Simulation summary

Within r2SCAN+rVV10, the PbBiGaHf2Ti3O16(010) surface (P-1) is found to have an ionisation energy I at the semilocal level of 8.19 eV and an electron affinity Eea calculated with a semilocal XC functional of 6.07 eV.
the Sc2ON(100) surface (I41/amd) was studied in PBEsol, where its work function φ equals 1.6 eV.
ErB3C3 (P-62m) was studied in r2SCANh (remark: 4f levels left out), where its calculated Eg equals 0.9 eV.
The (210) surface of ScIrO4 (P21/c) was studied in r²SCAN, where its γ_surf equals 1.4 J/m².
Within r2SCAN+U, scaled to measurement, Ca2SiO4 (R-3) is found to have a r²SCAN+U emission energy Eem of Mn²⁺ of 1.93 eV.
Within r2SCAN+rVV10, SnGeTe2 (P21/c) is found to have a bulk modulus of 26 GPa.
Ni(NO3)2 (nickel nitrate) (P-1) was studied in r2SCAN+U+rVV10, where its cell volume per atom equals 11 Å3/atom. In experiments on Ni(NO3)2 (Pa-3), the volume is 10.85 Å³/atom (diffraction).
Zr3C2N (P4/nmm) was studied in r²SCAN, where its cell volume per atom equals 13 Å3/atom.
Within r²SCAN, Na2CaSiO4 (P213) is found to have a net spin moment of 0.0 μB per atom.
Within r2SCAN+rVV10, PbGaF7 (P21/c) is found to have a net spin moment of 0.0 μB per atom.
the V3Ga2C2(0001) surface (P63/mmc) (sites: 2) was studied in the study of adsorption in the RPA (on RPBE's orbitals and structures), where its RPA site-preference energy of CO (top minus best other site) equals 0.11 eV.
Pd2GeSb (P21/m) was studied in r²SCAN, where its bulk modulus equals 113 GPa.
Within r²SCAN, MgCr4Pd5Pt2 (P4/mmm) is found to have a formation energy from the elements of -0.4 eV atom⁻¹.
Within r2SCANh, NiTeO3 (nickel tellurite) (P63) is found to have a calculated minimum direct band gap of 4.38 eV, a calculated band gap including spin-orbit coupling of 4.15 eV, a ρ of 5.50 g/cm³ and a decomposition energy (negative if stable) of 29 meV atom⁻¹.
Within a learned potential, on slabs that it relaxed and DFT didn't, SnTe (tin telluride) (Pnma) is found to have a Wulff-averaged surface energy from slabs optimized by a machine learning interatomic potential without DFT relaxation of 0.36 J/m², a relative area of the predominant {hkl} family on the equilibrium crystal shape (ECS), from MLIP-optimized slabs without DFT reoptimization of 33 %, an equilibrium crystal shape (ECS) flatness (slabs relaxed by ML potential, not DFT) of 1.11, an elongation of the equilibrium crystal shape from slabs relaxed with a machine-learned potential rather than DFT of 1.2 and a sphericity Ψ of the Wulff construction from slabs optimized with a machine-learned interatomic potential and not with DFT of 0.91.
Within an optimally tuned hybrid (PBE-based), Sb3AsI12Br8Cl24 (P-1) is found to have a tuned amount of Fock exchange in the short range of 42.5 % and a quadratic spread of the Wannier function used to tune the functional of 2.10 Å².